GGA-PBEsol gives WMoN2 (P3m1) a ΔEf of -0.5 eV/atom.

SevenNet-0+D3(BJ) (machine-learned potential) gives K8Sn3SiO12 (Pm) a ΔEf of -1.9 eV/atom.

PBE+D3(BJ) predicts that titanium sulfide (TiS2) (#164) has a ΔEf of -1.4 eV/atom. Experimentally, it has a formation enthalpy of -407 kJ/mol (powder, thermochemical tables of Kubaschewski et al.).

GGA-PBE gives vanadium niobium oxide (VNbO4) (#119) a ΔEf of -2.5 eV/atom.